| crystal | space group | system | method | remark | result | measured |
|---|---|---|---|---|---|---|
| SiC₄ | No. 224 | - | r2SCAN meta-GGA | - | net magnetic moment μ 0.00 μ_B/atom | - |
| PdBr₂ | No. 148 | - | HSE06 hybrid DFT | - | calculated band gap Eg 2.37 eV | - |
| ZnO | P63mc | - | r2SCAN meta-GGA | - | volume 11.8 Å³/atom | - |
| Ca₃Li₂N₆ | No. 193 | - | r2SCAN, from the Fermi surface | - | mean intraband plasma frequency 2.67 eV | - |
| DyTaN2 | Pnma | (011) surface | r2SCAN meta-GGA | - | work function φ 2.45 eV | - |
| Sc2PtZn | Fm-3m | spin-orbit: if heavy | Ziman's formula (on r2SCAN's electron-phonon coupling, with PBEsol's spin-orbit correction) | - | r2SCAN phonon-limited temperature coefficient of resistivity α at 300 K with any correction for spin-orbit coupling 0.348 % per K | - |
| Na6MgCl8 | Fm-3m | - | r2SCAN, quasi-harmonic to first order | - | direction-averaged linear expansion coefficient αL(300 K) computed with the r2SCAN functional 34.8 ppm/°C; thermodynamic Gruneisen parameter γth at T = 300 K from the r2SCAN meta-GGA 1.41; r2SCAN thermal pressure coefficient at 300 K 2.38 MPa/K | - |
| Mn₄NiO₅ | No. 166 | element: O | a learned potential, harmonic, on a structure that the potential relaxed and DFT didn't | - | minimum optical mode frequency at Γ from a machine-learning force field (MLFF, imaginary modes negative) 92 cm-1; maximum phonon frequency at Γ from a machine-learned interatomic potential (no NAC) 532 cm-1; lowest phonon frequency at cell-doubling wavevectors from a machine-learning potential (negative if imaginary) 47 cm-1; largest imaginary phonon frequency from a machine-learning potential (given as negative, 0 if none) 0 cm-1; MLIP maximum phonon frequency 545 cm-1; mean phonon frequency ⟨ω⟩ (MLIP) 290 cm-1 | - |
| InScNaKO₄ | No. 160 | - | r2SCAN meta-GGA | - | calculated band gap Eg 3.30 eV | - |
| Zr2Co2SnTe | I-42d | - | r2SCAN+rVV10 | - | density 8.18 g/cm^3; decomposition energy ΔEd (compound minus competing phases) -32 meV per atom; cohesion energy 5.33 eV/atom | - |
| Hf₃Si | No. 82 | - | r2SCAN meta-GGA | - | E_form -0.54 eV/atom | - |
| WSe₂ | No. 194 | - | HSE06+D3 | - | volume 18.9 Å³/atom | volume 20.15 Å³/atom (diffraction) |
| SrGe3Si4 | R-3m | - | r2SCAN meta-GGA | - | G 53 GPa; elastic modulus 129 GPa | - |
| Sc4O3 | Cmmm | - | DFT (PBEsol) | - | density 4.34 g/cm^3; decomposition energy ΔEd (compound minus competing phases) 3 meV per atom; DOS(EF) 0.52 per eV per atom | - |
| AlZn₂Hf(211) surface | No. 123 | - | DFT (PBEsol) | - | work function φ 4.00 eV | - |
| langbeinite-type Mo₃Ni₂Cs₂O₁₂ | - | temperature: 300 | r2SCAN+U | without scattering by spins | largest principal value of the r2SCAN+U BTE lattice thermal conductivity tensor at 300 K 0.91 W/mK; average lattice thermal conductivity of the isotopically pure crystal at 300 K (BTE, r2SCAN+U) 0.91 W/mK; κL along a at 300 K (BTE, r2SCAN+U) 0.91 W/mK; κ_lat,b (300 K, BTE, r²SCAN+U) 0.91 W/mK; lattice thermal conductivity along the c axis at 300 K (BTE, r2SCAN+U) 0.91 W/mK | - |